DFT results

The (1 1 0) face of ZnIrScY (space group F-43m) (4.7 Å film) was studied in DFT-HSE06 (remark: doubtful: it includes the strain energy of another functional's geometry), where its surface energy γ equals 1.1 J/m2. Zr2Si (space group I4/mmm) was studied in r²SCAN+SOC, where its average volume per atom equals 19 A^3/atom. As measured, Zr2Si (I4/mcm) has a volume of 19.39 Å³/atom (diffraction). Within DFT-HSE06, V4Li2Na2Se5S3 (space group Cm) is found to have an average distance from S to its 3 nearest neighbors of 2.384 Å and an average distance from Se to its 3 nearest neighbors of 2.475 Å. Within DFT-PBEsol, the (10-11) surface of VCo6Ge6 (space group P6/mmm) (11.2 Å film) is found to have a net magnetization of 0.1 μ_B/atom. CuGaOs2LaC (space group P4mm) was studied in DFT-HSE06, where its N(E) within ~0.4 eV of EF equals 0.361 states/eV per atom and its LaOs2Ga2C–LaOs2Cu2C mixing energy (P4/mmm endmembers as reference) equals -85.81 meV per atom. Within optB86b-vdW, substitutional Te on the Sb site (site 5 of 7) in Ga5In2Sb7 (space group P1) (1 in 14) (remark: doubtful: it includes the strain energy of another functional's geometry) is found to have a substitution energy of 0.1 eV. Within MS1, the (1 0 0) face of Ga2Au2Y (space group P4/nmm) (6.4 Å film) is found to have a N(E) within ~0.2 eV of EF of 0.679 states/eV per atom. Within DFT-PBEsol, the (1 0 0) face of Ni3Pt2Co2 (space group C2/m) (12.0 Å film) is found to have a calculated Eg of 0.0 eV. C14 YOs2 (space group P63/mmc) was studied in DFT-r2SCAN, where its cell length a equals 5.272 Å and its lattice parameter c equals 8.916 Å. Experimentally, it has a = 5.307, c = 8.786 Å (MgZn2 type (C14)). Within DFT-r2SCAN, Pd3SrSi (space group C2/m) is found to have a cell length a of 8.469 Å, a lattice parameter b of 8.481 Å and a lattice parameter c of 5.269 Å. Neutral Ga on the Se site (site 3 of 3) in ordered GaSe0.75S0.25 (space group P-6m2) (48-atom cell, from the pure elements) was studied in DFT (LDA) (remark: doubtful: it includes the strain energy of another functional's geometry), where its E_f equals 3.1 eV. Within DFT-r2SCAN, YSbS3 (space group P2_1/m) is found to have a cell length a of 7.553 Å, a lattice parameter b of 4.012 Å and a lattice parameter c of 7.722 Å. Within DFT-r2SCAN, Ti15Te10Br2 (space group Cm) (close pair) is found to have a N(E) within ~0.4 eV of EF of 0.757 states/eV per atom and a pair interaction energy E_int (negative values indicate attraction) of 0.013 eV. The (110) surface of Rh5Cu (space group C2/m) (10.2 Å film) was studied in vdW-DF-C09, where its WF equals 4.6 eV. Co substituting for Cu in delafossite YCuO2 (space group R-3m) (1 in 7) was studied in DFT-PBEsol, where its substitution energy equals 0.9 eV. Within HISS, the (001) surface of La8Al2Ge (space group C2/m) (13.4 Å film) (remark: doubtful: it includes the strain energy of another functional's geometry) is found to have a surface energy γ of 0.9 J/m2.